{"compound": "(100)-oriented BaMnRhP₂ surface", "space_group": "I4̄m2", "system": "5.9 Å thin film", "method": "r2SCAN meta-GGA", "magnetization M [μB/atom]": 0.67}
{"compound": "(001)-oriented Fe₅Co₆Al surface", "space_group": "Immm", "system": "11.9 Å thin film", "method": "HSE06 hybrid DFT", "magnetization M [μB/atom]": 2.08}
{"compound": "(110)-oriented MnFe₂PdNi₂ surface", "space_group": "P4mm", "system": "7.4 Å thin film", "method": "vdW-DF", "magnetization M [μB/atom]": 1.86}
{"compound": "K2CuVSe4", "space_group": "Fddd", "system": "(100) surface, 5.5 Å film", "method": "r2SCAN+rVV10", "magnetization M [μB/atom]": 0.12}
{"compound": "Ba₂PtNi", "space_group": "R3m", "method": "DFT-LDA", "remark": "doubtful: the smearing may have much effect on the result", "magnetization M [μB/atom]": 0.00}
{"compound": "K₂CuO₂", "system": "(110) film, thickness: approx. 11 Å, indexing: ordered cell, substitution: Ni for outermost Cu", "method": "DFT (PBEsol)", "magnetization M [μB/atom]": 0.30}
{"compound": "PuBr₃", "space_group": "Cmcm", "system": "sheet, 1 layer thick", "method": "optPBE-vdW", "magnetization M [μB/atom]": 1.25}
{"compound": "(112̄0)-oriented LiCrSe₂ surface", "space_group": "P3̄m1", "system": "10.9 Å thin film", "method": "HSE06 hybrid DFT", "magnetization M [μB/atom]": 0.75}
{"compound": "BaCrS2", "space_group": "P4/nmm", "method": "r2SCAN meta-GGA", "magnetization M [μB/atom]": 1.00}
{"compound": "(110)-oriented FeRhPdZn surface", "space_group": "F4̄3m", "system": "4.2 Å thin film", "method": "r2SCAN+rVV10", "magnetization M [μB/atom]": 1.06}
{"compound": "VPt₂S₄Te₂", "space_group": "C2/m", "method": "r2SCAN+D3(BJ)", "magnetization M [μB/atom]": 0.16}
{"compound": "(100)-oriented MnGe₄Se₅ surface", "space_group": "I4", "system": "8.7 Å thin film", "method": "DFT-LDA", "magnetization M [μB/atom]": 0.50}
{"compound": "SrMoF₆", "space_group": "I4/m", "method": "BEEF-vdW", "magnetization M [μB/atom]": 0.25}
{"compound": "GdScGe", "space_group": "I4/mmm", "experimental value": "saturation moment per atom 2.333 μB (approximate)", "method": "rMS-RPBEl", "magnetization M [μB/atom]": 2.66}
{"compound": "(010)-oriented Fe₄ZnGa surface", "space_group": "C2/m", "system": "4.0 Å thin film", "method": "optB88-vdW", "magnetization M [μB/atom]": 1.71}
{"compound": "orthorhombic LuFeO₃", "space_group": "Pnma", "experimental value": "saturation moment per atom 0.0108 μB (orthoferrite, in a saturating field, weak ferromagnetic moment of canted antiferromagnet)", "method": "r2SCAN meta-GGA", "magnetization M [μB/atom]": 1.00}
{"compound": "TiCo", "space_group": "P4/mmm", "method": "r2SCAN meta-GGA", "magnetization M [μB/atom]": 0.44}
{"compound": "PdV2Te6", "space_group": "C2/m", "method": "r2SCAN+D3(BJ)", "magnetization M [μB/atom]": 0.37}
{"compound": "Mn₂Fe₅Al", "space_group": "I4/mmm", "method": "PBEsol+SOC", "magnetization M [μB/atom]": 1.20}
{"compound": "ordered EuSe₁.₅S₀.₅", "space_group": "Imm2", "method": "r2SCAN meta-GGA", "magnetization M [μB/atom]": 2.00}
{"compound": "CuV₂O₆", "space_group": "P1̄", "method": "PBEsol+SOC", "magnetization M [μB/atom]": 0.11}
{"compound": "WNiIrCo", "space_group": "Ama2", "method": "v2-sregTM", "magnetization M [μB/atom]": 0.26}
{"compound": "(0001)-oriented Fe₄CoAl₂ surface", "space_group": "R3̄m", "system": "17.3 Å thin film", "method": "DFT-LDA", "magnetization M [μB/atom]": 1.05}
{"compound": "Hf2VTe6", "space_group": "C2/m", "system": "sheet, 1 layer", "method": "DFT (PBEsol)", "magnetization M [μB/atom]": 0.18}
{"compound": "ErV₂Ga₄", "space_group": "I4/mmm", "method": "v2-sregTM", "magnetization M [μB/atom]": 0.43}
{"compound": "(110)-oriented MnCo₄ surface", "space_group": "I4/m", "system": "11.6 Å thin film", "method": "r2SCAN meta-GGA", "magnetization M [μB/atom]": 2.20}
{"compound": "Pt₂NiAg", "system": "(11-20) film, ~8 Å thick", "method": "r2SCAN meta-GGA", "magnetization M [μB/atom]": 0.43}
{"compound": "RhMn₃Te₈", "space_group": "R3̄m", "system": "sheet, thickness of 2 layers", "method": "DFT (PBEsol)", "magnetization M [μB/atom]": 0.72}
{"compound": "NiCo2Ge2", "space_group": "P-6m2", "system": "(11-20) surface, 3.9 Å film", "method": "r2SCAN meta-GGA", "remark": "not the ground state", "magnetization M [μB/atom]": 0.73}
{"compound": "(100)-oriented BaTiNiAs₂ surface", "space_group": "I4̄m2", "system": "8.0 Å thin film", "method": "r2SCAN meta-GGA", "magnetization M [μB/atom]": 0.16}
{"compound": "(100)-oriented MnNiCu₂ surface", "space_group": "I4/mmm", "system": "7.0 Å thin film", "method": "HSE12s", "magnetization M [μB/atom]": 1.29}
{"compound": "TiCo₃", "system": "(0001) film, ~8 Å thick", "method": "PBEsol+SOC", "magnetization M [μB/atom]": 0.74}